r2SCAN+U gives RuFeBa2O6 in Fm-3m, cubic a largest local moment of 3.94 μB, a Js of 0.00 T and a magnetic energy difference ΔE = E_other − EFM (lowest-energy other order) of -60 meV per magnetic atom.
DFT (r2SCAN) gives AlAgCs2F6 in Fm-3m, cubic a density ρ of 5.20 g/cm³, a ΔE vs. competing phases of -25 meV/atom and a cohesive energy per atom of 4.37 eV per atom.
PBE force theorem gives cobalt trifluoride in C2/c, monoclinic (transition: Néel) a Weiss constant θ from force-theorem Jij of 33 K, a magnon bandwidth from the magnetic force theorem of 55 meV and a speed of spin waves within the force-theorem approach of 15.2 km/s.
DFT-PBE gives AuLi3 in Fm-3m, cubic a magnetic moment per atom of 0.00 μB/atom.
r2SCAN+U+rVV10 predicts that FePdOCl3 in Cm has a calculated band gap of 0.15 eV.
PBEsol, Reuss's bound at 300 K predicts that perovskite GaYO3 in Pnma, orthorhombic has a PBEsol Reuss bulk modulus KR at 300 K of 183 GPa.
DFT (r2SCAN) gives Ru2Co2YB4 in Pmmn, orthorhombic an enthalpy of formation of -0.44 eV per atom.
DFT-PBE gives Hg3TeCl4 in P3, trigonal an enthalpy of formation of -0.56 eV per atom.
DFT-PBE gives YMgNiAl3 in Cmcm a calculated band gap of 0.00 eV.
r2SCAN+rVV10 predicts that CoMn2O6H in P21, monoclinic has a magnetic moment per atom of 0.00 μB/atom.
DFT (r2SCAN) predicts that Ni9Zr2Sc in P63/mmc, hexagonal has an enthalpy of formation of -0.41 eV per atom.
DFT (r2SCAN) gives Cu7Bi2S7 in Cm, monoclinic a volume per atom of 18.9 Å³/atom.
DFT (r2SCAN) gives MgAu4Sn5 in C2/m a volume per atom of 23.5 Å³/atom.
hybrid DFT (HSE06) predicts that NaRbSi2H6 in R-3, rhombohedral has a calculated minimum direct band gap of 3.62 eV.
DFT (r2SCAN) gives AuLi2SCl in Pnma, orthorhombic an enthalpy of formation of -1.26 eV per atom.
When Cs2TiI6 (Fm-3m) is measured, the optical gap is 1.02 eV (powder, indirect optical onset). an optimally tuned hybrid with spin-orbit coupling predicts that cubic cesium titanium iodide has a calculated band gap of 2.63 eV.
r2SCAN+rVV10 gives LiCs2SbF6 in P4/nmm, tetragonal an enthalpy of formation of -2.88 eV per atom.
the Bethe-Salpeter equation (on r2SCAN's bands) gives calcium sulfate in I41/amd, tetragonal a BSE binding energy of the lowest singlet exciton of 1.169 eV, an energy of the first bright exciton relative to the lowest singlet exciton of 245 meV, a total oscillator strength of the first bright excitonic transition of 2.86 per nm³ and an oscillator strength of the first bright exciton along its strongest polarization direction of 4.3 per nm³.
r2SCAN+U gives VMnK2O5 in Ima2, orthorhombic a largest local moment of 3.21 μB, a Js of 0.00 T and a magnetic energy difference ΔE = E_other − EFM (lowest-energy other order) of -89 meV per magnetic atom.
r2SCAN+U predicts that CoAg3Cl8 in R-3, rhombohedral has a largest local moment of 2.69 μB, a Js of 0.23 T and a magnetic energy difference ΔE = E_other − EFM (lowest-energy other order) of 12 meV per magnetic atom.
r2SCAN+rVV10 predicts that zinc-blende mercury selenide in F-43m, cubic has a magnetic moment per atom of 0.00 μB/atom.
r2SCAN+rVV10 predicts that TaCsSe3 in Cmc21, orthorhombic has a volume per atom of 30.2 Å³/atom.
DFT (r2SCAN) gives ReOsO4 in Cmmm, orthorhombic a largest local moment of 1.13 μB, a Js of 0.18 T and a magnitude of the spin polarization at the Fermi level of 34 %.
r2SCAN+U gives vanadium oxydifluoride in Cc, monoclinic a volume per atom of 12.3 Å³/atom.